{"compound": "YNbPt₂", "space_group": "Amm2", "method": "SevenNet-0 (machine-learned potential)", "Hill shear modulus [GPa]": 31.15, "E_VRH [GPa]": 86.80, "ν_VRH": 0.393, "longitudinal acoustic velocity (polycrystalline average) [km/s]": 3.827, "transverse acoustic velocity v_T in polycrystalline form [km/s]": 1.605, "Debye temperature Θ_D from the average sound velocity [K]": 200.3}
{"compound": "pyrite FeS₂", "space_group": "Pa3̄", "method": "PBEsol", "remark": "without LO-TO splitting", "ω_max(Γ) [cm⁻¹]": 441, "measured": "highest zone-centre phonon 430 cm⁻¹ (pyrite, cubic, single crystal, 300 K, micro-Raman)"}
{"compound": "ordered Hf₀.₅Ti₀.₅Si₂", "space_group": "F222", "method": "PET-OMAD-S (machine-learned potential)", "heat of formation [eV per atom]": -0.61}
{"compound": "FeCoPtNi", "space_group": "Pmmm", "system": "uniaxial strain ∥ [001]: +1.6%", "method": "PBE", "computed band gap [eV]": 0.00}
{"compound": "CsCl-type LiAg", "space_group": "Pm-3m", "method": "PW91", "remark": "doubtful", "average Fermi velocity [10⁵ m/s]": 9.116}
{"compound": "FePtNi₂", "space_group": "Pmma", "method": "revPBE", "N(E) within ~0.2 eV of E_F [states/eV per atom]": 0.742, "degree of spin polarisation around E_F [%]": -55.29, "largest local magnetic moment (spin contribution) [μB]": 3.064}
{"compound": "InGa₃PSb₃", "space_group": "R3m", "method": "PBE", "remark": "doubtful", "N(E) within ~0.2 eV of E_F [states/eV per atom]": 0.026}
{"compound": "Si5Ge3Sn2", "space_group": "R3m", "system": "at 2 GPa", "method": "LDA", "N(E) within ~0.2 eV of E_F [states/eV per atom]": 0.151}